Computed values

## hexagonal Li3As (space group P63/mmc)
PET-OMat-S (machine-learned potential) results
mean lattice thermal conductivity at 300 K: 2.910 W/(m K)
lattice thermal conductivity across the c axis at 300 K: 2.893 W/(m K)
lattice thermal conductivity along the c axis at 300 K: 2.944 W/(m K)
mean lattice thermal conductivity at 300 K with a single isotope of each element: 2.922 W/(m K)

## orthorhombic ordered CaSi0.5Ge0.5O3 (space group Pmc21)
MS0 results
remark: doubtful: it includes the strain energy of another functional's geometry
formation energy: -2.8 eV per atom

## Ti3Sn (space group Pm-3m), +0.8% biaxial strain in the (001) plane
HSE06 results
remark: without LO-TO splitting
highest zone-center phonon frequency: 266 cm⁻¹

## 1T-TaS2
GW (G0W0@PBEsol) results
calculated band gap: 0.0 eV

## monoclinic ordered La3AsSe1.5S0.5 (space group C2)
PET-OMat-S (machine-learned potential) results
bulk modulus: 67 GPa

## ScGaO3 (space group R32)
TASK results
remark: doubtful
mean electron effective mass: 1.23 electron masses

## BaBe2P2 (space group P-3m1)
BEEF-vdW results
formation energy: -0.6 eV per atom

## rhombohedral AgLa2C (space group R-3m), in the unit cell of Y2AgC
WC results
density of states within about 0.2 eV of the Fermi level: 0.689 states/eV per atom
mean Fermi velocity: 3.118 10⁵ m/s

## monoclinic ordered Ba0.2Ca0.8O (space group C2/m)
PBEsol results
calculated smallest direct gap: 3.116 eV

## hexagonal TlY2RbSe4 (space group P-6m2)
PBEsol results
bulk modulus: 42 GPa

## In2SbBi (space group I-42d)
r²SCAN results
formation energy: -0.2 eV per atom

## tetragonal PtS (space group P42/mmc), under +1.5% shear between [001] and [100]
PET-OMat-S (machine-learned potential) results
energy relative to the unstrained cell: 0.469 meV/atom
shear stress: 0.503 GPa

## tetragonal ordered Cs0.5Rb0.5In0.5Ga0.5O2 (space group I-4)
r2SCAN+D4 results
formation energy: -1.9 eV per atom

## triclinic ordered MgAgGaSe0.5S2.5 (space group P1)
r²SCAN results
mean electron effective mass: 0.21 electron masses

## KTl2InBr4 (space group P2/m)
r²SCAN results
shortest distance from Br to its first shell of neighbours: 3.291 Å
longest distance from Br to its first shell of neighbours: 3.360 Å

## ZrSe3 (space group P21/m), +2% uniaxial strain along [010]
HSE06+D3(BJ) results
calculated smallest direct gap: 1.238 eV
energy relative to the unstrained cell: 3.573 meV/atom
uniaxial stress, positive in tension: 2.521 GPa

## Hf4RhAg (space group P4/mmm)
r²SCAN results
volume: 20 Å³ per atom

## Cs2TeI4Cl2 (space group I4/mmm)
PBEsol results
highest zone-centre vibration of the computed cell: 246.5 cm⁻¹

## reidite (ZrSiO4) (space group I41/a)
DD-PBE0 results
calculated smallest direct gap: 6.784 eV

## hexagonal Ag5Pt (space group P-6m2)
EAM (force field) results
shear modulus (Hill average): 37.96 GPa
Young's modulus (Hill average): 103.2 GPa
elastic constant C11: 193.2 GPa
elastic constant C12: 110.5 GPa
elastic constant C13: 74.11 GPa
elastic constant C33: 195.1 GPa

## β-AgMgSb
rMS-RPBEl results
volume: 22 Å³ per atom
observed: AgMgSb (I-4c2): volume 22.27 Å³/atom (diffraction)

## rhombohedral PtN2O2 (space group R-3m), +3% biaxial strain parallel to (0001)
r2SCAN+D3(BJ) results
remark: without LO-TO splitting
highest zone-center phonon frequency: 2498 cm⁻¹

## tetragonal SnCu2Au2Sb (space group I4mm)
PBEsol results
density of states within about 0.2 eV of the Fermi level: 0.311 states/eV per atom

## chalcopyrite BeSiP2
r2SCAN+D3(BJ) results
mean electronic relative permittivity: 8.680
long-wavelength refractive index (mean over directions): 2.946